Calculated properties

AlCd2AgSe4 (space group I-42m)
functional: HSE06
lattice constant a: 6.086 Å
c: 11.61 Å
crystallographic density Dx: 5.219 g/cm^3
mean NN distance: 2.500 Å
closest atom–atom distance: 2.401 Å

PdLaSi (space group P213), Y-on-La substitution (Y(La)), 1 of 8 replaced
functional: r2SCAN
lattice constant a: 6.446 Å
doped-site bond distance d_avg, averaged over the 20 nearest neighbours: 3.612 Å
relative change in volume per atom: -1.093 %

Hf2Co3Si4 (space group P21/c)
functional: PBEsol
lattice constant a: 7.232 Å
cell length b: 6.718 Å
c: 5.126 Å

Y2BiO2 (space group I4/mmm), Cl substituting for O, 1 in 10
functional: PBEsol
lattice constant a: 3.897 Å
c: 13.18 Å
doped-site bond distance d_avg, averaged over the 4 nearest neighbours: 2.540 Å
relative change in volume per atom: 1.981 %

ordered Hf0.5Ti0.5F3 (space group Fm-3m)
functional: PBEsol
lattice constant a: 8.134 Å

Ga3In4P3Sb4 (space group P1), Al-on-In substitution (Al(In)) (site 2 of 4), 1 of 8 replaced
functional: r2SCAN
lattice constant a: 4.286 Å
cell length b: 9.574 Å
c: 10.50 Å
doped-site bond distance d_avg, averaged over the 4 nearest neighbours: 2.646 Å
relative change in volume per atom: -1.275 %

SnMgSr (space group Pnma)
functional: r2SCAN
lattice constant a: 8.203 Å
cell length b: 4.898 Å
c: 8.823 Å
crystallographic density Dx: 4.321 g/cm^3
mean NN distance: 3.110 Å
closest atom–atom distance: 2.954 Å
experimental value: a = 8.18, b = 4.92, c = 8.75 Å (diffraction, on the paper's own axes)

Fe2P-type Pt2Ge (space group P-62m), Mg-on-Ge substitution (Mg(Ge)) (site 1 of 2), 11.1% Mg-doped
functional: PBEsol
lattice constant a: 6.822 Å
c: 3.414 Å
doped-site bond distance d_avg, averaged over the 9 nearest neighbours: 2.637 Å
relative change in volume per atom: 0.534 %